According to PBEsol, NbSiO₄ in P2, No. 3 has a volume per atom of 17.8 Å3/atom.
According to PBE, K3MnAs2 in Ibam has a volume per atom of 32.5 Å3/atom.
At the PBEsol level, ZrSiO₄ in Cmmm, No. 65 shows a volume per atom of 10.3 Å3/atom. In experiments on ZrSiO4 (I41/amd), the volume is 10.99 Å³/atom (diffraction).
At the PBEsol level, ordered Ge₂.₅Si₀.₅N₄ in I-4, No. 82 (ε_biax = -3% in the (100) plane) shows a volume per atom of 10.7 Å3/atom.
At the PBEsol level, Ni₆PtPd in Pmm2, No. 25 (alternating spin-up and spin-down (100) planes) shows a volume per atom of 11.5 Å3/atom.
According to PBEsol+D3, InAlAsBi in Pmm2, No. 25 (ε_biax = -3% in the (100) plane) has a volume per atom of 28.7 Å3/atom.
According to PBE, InNbTiC in P6₃mc, No. 186 has a volume per atom of 15.5 Å3/atom.
According to PET-OMat-S (machine-learned potential), Al₂AgNi₂ in R-3m, No. 166 has a volume per atom of 13.8 Å3/atom.
According to rev-vdW-DF2, W₃O₅Se₄ in Amm2, No. 38 has a volume per atom of 22.4 Å3/atom.
At the SevenNet-0 (machine-learned potential) level, InAl₂N₃ in C2/m, No. 12 shows a volume per atom of 10.2 Å3/atom.
According to LDA, ordered Sc₀.₂₅Ga₀.₂₅Al₀.₅N in Pm, No. 6 (ε_biax = +1.6% in the (001) plane) has a volume per atom of 11.6 Å3/atom.
According to rigid-ion Morse (force field), Al2SiO5 in Pnnm has a volume per atom of 10.5 Å3/atom. Measurements on it find a volume of 10.70 Å³/atom (298 K, diffraction).